DFT results

## monoclinic Cs₂Sn₂STe₂ [C2/m]
GGA-PBEsol results
formation energy: -0.7 eV per atom

## ZnSnN2 [R3m]
PBEsol+D3(BJ) results
volume: 13 Å³ per atom

## orthorhombic VSn₂ [Fddd]
BEEF-vdW results
density of states within about 0.4 eV of the Fermi level: 0.741 states/eV per atom
energy relative to the P6422 structure: -209.3 meV/atom

## C24H28N2O4 [C2/c], at 1 GPa
PET-OMAD-S+D3(BJ) (machine-learned potential) results
volume: 8 Å³ per atom
observed: C24H28N2O4 (C2/c) at ambient pressure: volume 9.47 Å³/atom (173 K, diffraction)

## Hf9Cd3CN2 [P-3m1], on the lattice of Ti9Cd3CN2
GGA-PBEsol results
density of states within about 0.4 eV of the Fermi level: 0.436 states/eV per atom

## tetragonal PdFeCl₄ [I4̄], collinear uudd ordering
HSE results
largest spin moment on one atom: 3.560 μB
energy relative to the parallel start: -2.355 meV per Fe atom

## orthorhombic CuInSnSe₄ [Imma]
MACE-MPA-0 (machine-learned potential) results
remark: without LO-TO splitting
highest zone-center phonon frequency: 192 cm⁻¹

## Ti4GeSSe9 [Cm], on the lattice of Sn4GeSSe9
r2SCAN+D3(BJ) results
mean distance to the nearest neighbour: 2.490 Å
mean distance from the Ti site to its 6 nearest neighbours: 2.589 Å

## hexagonal ordered BCl₁.₅I₁.₅ [P6̄]
PET-OMAD-S+D3(BJ) (machine-learned potential) results
remark: without LO-TO splitting
highest zone-center phonon frequency: 921 cm⁻¹

## Y2SeO6 [I-42m]
GW (G0W0 from r2SCAN) results
calculated band gap: 6.5 eV

## tetragonal ZrSiS₄ [I4₁/amd]
GW (G0W0 from PBE) results
remark: doubtful: the result may have an error that comes from the set-up or the analysis
calculated smallest direct gap: 2.260 eV

## LaMn2Al5 [I4/mmm]
GGA-PBEsol results
density of states within about 0.4 eV of the Fermi level: 0.630 states/eV per atom
largest spin moment on one atom: 2.210 μB

## tetragonal ordered Cs₁.₅Rb₀.₅Se [P4̄m2]
SCAN+rVV10 results
calculated band gap: 2.0 eV

## rhombohedral Ge₄Sb₂S₇ [R3̄m], uniaxial [11̄00] strain of -2%
rev-vdW-DF2 results
remark: doubtful
hole mass (harmonic mean over directions): 0.203 m_e

## rhombohedral Cd₆Au [R3̄]
HSE results
calculated band gap: 0.0 eV

## rhombohedral SrAl₂ZrO₆ [R32]
MACE-MPA-0 (machine-learned potential) results
volume: 11 Å³ per atom

## trigonal RuCu₃Al₆ [P3m1]
WC results
density of states within about 0.2 eV of the Fermi level: 0.204 states/eV per atom

## monoclinic FeNb₂S₆ [Cm], +1.6% [010] uniaxial strain, lateral dimensions fixed
MS0 results
calculated smallest direct gap: 1.324 eV

## ThBi [Pm-3m]
GGA-PBEsol results
density of states within about 0.2 eV of the Fermi level: 1.069 states/eV per atom
mean Fermi velocity: 3.813 10⁵ m/s
shear modulus (Hill average): 31.27 GPa
Young's modulus (Hill average): 83.23 GPa
elastic constant C11: 112.7 GPa
elastic constant C12: 66.81 GPa

## trigonal Co₅Pd₄Ni [P3m1]
PET-OMat-S (machine-learned potential) results
bulk modulus: 177 GPa

## Ta2Mn4FeIr [Pm]
GGA-PBEsol results
remark: not the ground state
calculated band gap: 0.0 eV

## WMoS₃Se, atomically thin sheet, uniaxially strained in-plane by +1%, normal to a shortest lattice vector
revTPSS results
remark: doubtful
ionization potential: 5.9 eV

## tetragonal BaSrMnO₄ [I4mm]
MS-PBEl results
remark: doubtful
mean electron effective mass: 0.40 electron masses

## orthorhombic BaCaTi₂O₆ [Amm2], (010)-plane biaxial strain: +3%
MACE-MPA-0 (machine-learned potential) results
volume: 13 Å³ per atom

## scheelite-type YVO₄ [I4₁/a], (100)-plane biaxial strain: -2.4%
OFR2 results
remark: doubtful
mean electron effective mass: 1.98 electron masses

## rhombohedral AsTe₂ [R3̄m]
rVV10 results
density of states within about 0.2 eV of the Fermi level: 0.880 states/eV per atom

## hexagonal ZnSnSSe [P6₃mc]
rev-vdW-DF2 results
volume: 27 Å³ per atom

## Ba2FeTaO6 [P4/mmm], P4/mmm order with 67% unlike pairs
PET-OMat-S (machine-learned potential) results
remark: not the ground state
elastic Debye temperature: 469.6 K

## orthorhombic MnFeCo₆ [Cmmm]
PET-OMat-S (machine-learned potential) results
volume: 10 Å³ per atom

## trigonal Pt₄SSe₆Te [P3m1]
r2SCAN+D3(BJ) results
bulk modulus: 47 GPa

## rhombohedral Hf₂Zr₂CN₃ [R3̄m]
rev-vdW-DF2 results
formation energy: -1.8 eV per atom

## monoclinic C₁₄H₈O₂ [P2₁/c]
r²SCAN results
hole mass (harmonic mean over directions): 4.035 m_e